Simulation summary

Compound & Symmetry & System & Method & Volume [Å³/atom] & expt. \\
\hline
MoCu3Te4 & P-43m & - & DFT (PBEsol) & 24 & - \\
R-phase NiTi & P-3, #147 & -1% uniaxial deformation along [0001] & DFT (PBEsol) & 13 & unstrained NiTi (P-3): volume 13.66 Å³/atom (diffraction) \\